At the r2SCAN meta-GGA level, CaCdZn2S4 (Amm2, No. 38) (-1.5% axial strain in the [100] direction) shows a mean atomic volume of 23 Å3/atom.
According to PET-OMat-S (machine-learned potential), WPd3 (I4/mmm, No. 139) (under 10 GPa) has a mean atomic volume of 15 Å3/atom.
At the DFT (PBEsol) level, TaW2Mo5 (I4/mmm) shows a mean atomic volume of 16 Å3/atom.
At the PET-MAD-S 1.6 (machine-learned potential) level, SiO2 (Pbca, No. 61) shows a mean atomic volume of 8 Å3/atom. Measurements on SiO2 (P3221) find a volume of 12.58 Å³/atom (298 K, diffraction).
At the mBEEF level, Cu2In4BiSbTe4 (C222, No. 21) shows a mean atomic volume of 32 Å3/atom.
At the HISS level, In2Ga2AsSbP2 (Pm) shows a mean atomic volume of 25 Å3/atom.
At the DFT (PBEsol) level, Zn4S3Se (P-4m2, No. 115) (under 16 GPa) shows a mean atomic volume of 17 Å3/atom.
At the optB88-vdW level, Sn3Te2Se (R32) shows a mean atomic volume of 33 Å3/atom.